First-principles data

Task: estimate the PBEsol's bands and phonons, by Fröhlich's formula result for cubic perovskite rubidium magnesium fluoride.
Answer: Fröhlich coupling α of the more strongly coupled carrier 9.3

Q: What does r2SCAN+rVV10 give for HgCs<sub>2</sub>Te (Fm-3m, no. 225)?
A: The density is 5.68 g/cm³, the energy above competing phases is 12 meV/atom and the cohesive energy is 2.14 eV/atom.

Task: estimate the r²SCAN result for OsW<sub>3</sub> (Pm-3n, no. 223).
Answer: volume 16 Å³ per atom

Task: estimate the r²SCAN result for Zr<sub>5</sub>Li<sub>2</sub>N<sub>7</sub> (R3m, no. 160).
Answer: volume 12 Å³ per atom

Q: What does HSE06 give for W<sub>2</sub>LuRbO<sub>8</sub> (P4/nnc, no. 126)?
A: The net magnetic moment is 0.0 μB per atom.

Task: estimate the r²SCAN result for CoTlO<sub>3</sub> (Pnma, no. 62).
Answer: density 10.02 g/cm³ and cohesive energy 4.04 eV/atom

Q: What does PBE give for Be<sub>2</sub>NiSc (R-3m, no. 166)?
A: The formation energy is -0.3 eV per atom.

Q: What does r²SCAN give for CdLaLiAs<sub>2</sub> (P-3m1, no. 164)?
A: The density is 5.63 g/cm³, the energy above competing phases is 27 meV/atom and the cohesive energy is 3.53 eV/atom.

Q: What does r2SCAN+rVV10 give for CrMoBr6 (Fdd2)?
A: The largest altermagnetic splitting is 0.65 eV, the mean altermagnetic splitting is 0.115 eV and the lead of the best altermagnetic order over the best other is 0.6 meV per magnetic atom.

Q: What does HSE06 give for MgGa2O(BO3)2 (C2)?
A: The calculated least direct gap is 5.70 eV, the density is 3.32 g/cm³ and the energy above competing phases is 45 meV/atom.

Q: What does r2SCAN+rVV10 give for BiAsPoS<sub>2</sub> (P2<sub>1</sub>/c, no. 14)?
A: The volume is 28 Å³ per atom.

Task: estimate the r²SCAN result for V<sub>4</sub>CeB<sub>4</sub> (Immm, no. 71) (remark: the magnetic order is undecided).
Answer: largest atomic moment 0.73 μB, magnetisation 0.00 T, size of the spin polarisation at Fermi level 0.0 % and lead of parallel spins over the best other order -2 meV per magnetic atom

Task: estimate the r2SCAN+rVV10 result for Ni<sub>3</sub>CaO<sub>6</sub> (Cmcm, no. 63).
Answer: largest atomic moment 1.59 μB, magnetisation 0.00 T and lead of parallel spins over the best other order -8 meV per magnetic atom

Task: estimate the r²SCAN result for OsBaO<sub>3</sub> (Pm-3m, no. 221).
Answer: density 9.54 g/cm³, energy above competing phases 88 meV/atom, cohesive energy 5.64 eV/atom and states at Fermi level 0.31 per eV per atom

Task: estimate the r2SCAN+rVV10 result for AuPbAgO<sub>2</sub> (C2/c, no. 15).
Answer: volume 17 Å³ per atom

Task: estimate the r²SCAN result for Ga<sub>6</sub>Ir<sub>6</sub>Y<sub>5</sub> (Im-3m, no. 229) (non-spin-polarized).
Answer: volume 19 Å³ per atom

Task: estimate the r2SCAN+U result for NiBiAg<sub>2</sub>LiO<sub>5</sub> (Cmcm, no. 63).
Answer: volume 14 Å³ per atom

Q: What does Boltzmann equation in PET-MAD, on a structure that the potential relaxed and DFT didn't give for WO3 (Pnma) (temperature: 300)?
A: The share of the lattice thermal conductivity that is tunnelling between modes at 300 K by the Boltzmann equation in a learned potential is 5 %, the share of the heat-carrying phonons' scattering that is by four-phonon collisions at 300 K by the Boltzmann equation in a learned potential is 12 % and the free path beyond which half of the heat is carried at 300 K by the Boltzmann equation in a learned potential is 14.5 nm.

Q: What does r2SCAN+rVV10 give for LaBiFe2O6 (R3)?
A: The volume is 12 Å³ per atom.

Q: What does HSE06 give for Sn2P2S6 (Cc)?
A: The calculated least direct gap is 2.90 eV.

Task: estimate the r²SCAN result for V<sub>2</sub>K<sub>9</sub>P<sub>4</sub>F<sub>5</sub> (Cm, no. 8) (remark: the magnetic order is undecided).
Answer: net magnetic moment 0.1 μB per atom

Task: estimate the r2SCAN+U result for chromium tetrafluoride (I4<sub>1</sub>md, no. 109).
Answer: splitting of the conduction edge between the spins 0.00 eV

Task: estimate the r2SCAN+rVV10 result for SbSeI (P3m1).
Answer: volume 33 Å³ per atom
As measured, SbSeI (Pnma) has a volume of 31.15 Å³/atom (diffraction).

Task: estimate the r²SCAN result for Be<sub>3</sub>V<sub>2</sub>B (Cmcm, no. 63).
Answer: bulk modulus 201 GPa

Q: What does r2SCAN+rVV10 give for calcium perchlorate (Fddd, no. 70)?
A: The density is 3.11 g/cm³, the energy above competing phases is 108 meV/atom and the cohesive energy is 3.22 eV/atom.
In the lab, Ca(ClO4)2 (Pbca) shows a density of 2.65 g/cm³ (298 K).

Q: What does HSE06 give for thallium tetrachloroaurate (C2/c, no. 15)?
A: The calculated least direct gap is 2.46 eV.

Task: estimate the r2SCAN+rVV10 result for Co<sub>3</sub>Mn<sub>2</sub>O<sub>10</sub>H<sub>4</sub> (Cm, no. 8).
Answer: calculated band gap 0.6 eV

Task: estimate the r2SCAN+rVV10 result for potassium trichlorostannate (P2<sub>1</sub>/m, no. 11).
Answer: density 2.96 g/cm³ and cohesive energy 3.32 eV/atom

Q: What does r2SCAN+U give for iron(II) perrhenate (P2<sub>1</sub>, no. 4) (remark: the magnetic order is undecided)?
A: The largest atomic moment is 3.47 μB, the magnetisation is 0.00 T and the lead of parallel spins over the best other order is 0.0 meV per magnetic atom.

Task: estimate the r²SCAN result for VAg<sub>2</sub>KS<sub>4</sub> (I-42m, no. 121).
Answer: density 3.84 g/cm³ and cohesive energy 3.67 eV/atom

Q: What does r²SCAN give for InAuS<sub>2</sub> (I-42d, no. 122)?
A: The volume is 24 Å³ per atom.

Task: estimate the HSE06 result for Be<sub>2</sub>CaN<sub>2</sub> (I4/mcm, no. 140).
Answer: calculated least direct gap 3.79 eV